Simulation summary

CdLi₂Se₃SiTe (Cm)
functional: MS2
electron effective mass m*: 0.21 mₑ

ordered Ge₀.₇₅Si₀.₂₅C (P6̄m2), +2% uniaxial strain parallel to [112̄0]
functional: GFN1-xTB (tight binding)
remark: doubtful: it relaxed to a cell whose proportions differ from the given one's by over 8%
electron effective mass m*: 0.58 mₑ

C₁₄H₁₈Br₂N₂Pd (P1̄), at 6 GPa
functional: rVV10
electron effective mass m*: 2.87 mₑ

S₂Sc₂Te (Immm)
functional: GLLB-SC
electron effective mass m*: 0.68 mₑ

LuSb2O4Cl (P4/mmm)
functional: r²SCAN
electron effective mass m*: 0.28 mₑ

BrIn (Pm3̄m)
functional: HSE
electron effective mass m*: 0.18 mₑ

CdO₆Sn₂Zn₃ (P4mm)
functional: TASK
remark: doubtful: the gap is so narrow that the bands may be inverted
electron effective mass m*: 0.31 mₑ

Br₄Cl₂CsLiTe (C2)
functional: MGGAC
electron effective mass m*: 1.74 mₑ

CdPb4Se5 (I4/mmm), +2% biaxial strain in the (110) plane
functional: HSE
electron effective mass m*: 0.23 mₑ

Cd₂MgS₆Zn₃ (P3m1), -1% (112̄0) biaxial strain
functional: HSE
electron effective mass m*: 0.20 mₑ

N (C2/m), at 1 GPa
functional: rev-vdW-DF2
electron effective mass m*: 1.73 mₑ

AgCN (R3m), -1% (112̄0) biaxial strain
functional: LDA
remark: doubtful: it relaxed to a cell whose proportions differ from the given one's by over 8%
electron effective mass m*: 0.47 mₑ

C30H36Br2N2S4 (P-1)
functional: HSE06+D3
electron effective mass m*: 2.01 mₑ

AuS2Cl (C2221), +0.5% uniaxial strain along [100]
functional: rev-vdW-DF2
electron effective mass m*: 0.47 mₑ

SSeSnZn (P6₃mc)
functional: vdW-DF-cx
electron effective mass m*: 0.43 mₑ

Mo₂ReS₈V (Imm2), -2.4% (010) biaxial strain
functional: rev-vdW-DF2
electron effective mass m*: 0.63 mₑ

C₁₀H₄Cl₅NO₂S (P1̄)
functional: rVV10
remark: doubtful
electron effective mass m*: 5.03 mₑ

ordered Mg₀.₅Zn₀.₅Se (Aem2)
functional: MS2
electron effective mass m*: 0.17 mₑ

C₈H₇BrO₂ (P1̄), at 2 GPa
functional: GAM
electron effective mass m*: 5.86 mₑ

Ag₂MgSe₄Zr (I4̄), +3.6% (001) biaxial strain
functional: rMS-RPBEl
electron effective mass m*: 0.73 mₑ

AsRbS₃ (Immm)
functional: mBEEF
electron effective mass m*: 1.41 mₑ

HfSi3S8 (C2/m)
functional: TPSS
electron effective mass m*: 0.39 mₑ

Br₅Ca₄Sb (C2/m), -1.5% uniaxial strain parallel to [010]
functional: GGA-PBEsol
electron effective mass m*: 0.43 mₑ

C10H24Cu2N4O8 (P-1)
functional: LDA
remark: not the ground state; doubtful
electron effective mass m*: 2.42 mₑ

GeHg₂Te₄ (I4̄2m)
functional: PBEsol+D3(BJ)
electron effective mass m*: 0.07 mₑ

Al₅As₅B₂P₂ (R3m)
functional: vdW-DF-C09
electron effective mass m*: 0.27 mₑ

Al₆As₂NP₃ (Pm)
functional: MS0
electron effective mass m*: 0.23 mₑ

GeS₂Se₂Sn (Cm), +1% (100) biaxial strain
functional: HSE06+D3
remark: doubtful
electron effective mass m*: 0.39 mₑ

wurtzite ZnS (P63mc), +2.4% shear strain between [1-100] and [11-20]
functional: GGA-PBEsol
electron effective mass m*: 0.17 mₑ
experiment: unstrained ZnS (P63mc): electron mass = 0.28 m_e (experimental value quoted from Madelung's 1992 compilation)

2H-AgAlO₂, sheared by +2.4% between the [112̄0] and [11̄00] axes
functional: rMGGAC
electron effective mass m*: 0.53 mₑ

Sr3PbH2 (Cmcm)
functional: HSE
electron effective mass m*: 0.22 mₑ

AlB₄N₃P₂ (Fmm2)
functional: rev-vdW-DF2
electron effective mass m*: 0.45 mₑ